Computed values

Formula	Space group	Case	Theory	Volume [A^3/atom]	measured
indium(II) sulfide	R3m	-	PBE+D4	26.1	InS (Pnnm): volume = 23.29 Å³/atom (diffraction)
Al7Ni	C2/m	-2.25% biaxial strain in the (001) plane	PBEsol	14.6	-
YLuSc2In2N6	C2	at 2 GPa	SevenNet-0 (machine-learned potential)	12.8	-
Hf2CaPbO6	P4/mmm	-	PBE	14.2	-
NiPtRu2Ge4	Pm	-2% uniaxial strain along [100]	MACE-MPA-0 (machine-learned potential)	15.3	-
CdPbSSe	Pmm2	-	PET-OMat-S (machine-learned potential)	27.7	-
alpha-quartz silicon dioxide	-	+1% uniaxial strain along [0001]	MACE-MPA-0 (machine-learned potential)	13.5	unstrained SiO2 (P3221): volume = 13.03 Å³/atom (diffraction)
ZrGeSiS6	P2	-	PBE	33.2	-
AgKCsSbCl6	F-43m	-	PET-OMAD-S (machine-learned potential)	29.2	-
GeSi3	Fmm2	-	GFN1-xTB (tight binding)	23.7	-
open-framework elemental silicon (Si24)	-	-	GFN1-xTB (tight binding)	23.7	Si (Fd-3m): volume = 20.02 Å³/atom (300 K, diffraction)
ZnAgLa2	P4/mmm	-	PET-OMat-S (machine-learned potential)	27.3	-
GaSc3Y2N6	P3m1	-	PBEsol	11.9	-
In6Te7	P21/m	at 2 GPa	MACE-MPA-0 (machine-learned potential)	30.2	-
PtNa2GeO4	P-3m1	-	PET-OMat-S (machine-learned potential)	14.9	-
vacancy-ordered double perovskite Rb2WCl6	Fm-3m	-	SevenNet-l3i5 (machine-learned potential)	30.1	volume = 27.42 Å³/atom (293 K, diffraction)